DFT results

crystal	space group	case	functional	remark	result	measured
In2SnF4	#139	-	LDA	-	heat of formation -2.1 eV atom⁻¹	-
PdZn	#198	-	r²SCAN	-	ρ(300 K) 15 uOhm cm	-
t-hafnia	-	+3.6% shear, axes [001] and [110]	LDA	without LO-TO splitting	highest Γ-point phonon frequency 678 cm-1	unstrained HfO2 (P21/c): highest zone-centre phonon 773 cm⁻¹ (Raman scattering)
ordered Al0.75In0.25N	#215	-	RPA@r2SCAN	-	mixing enthalpy with respect to F-43m AlN and F-43m InN 57.35 meV per atom	-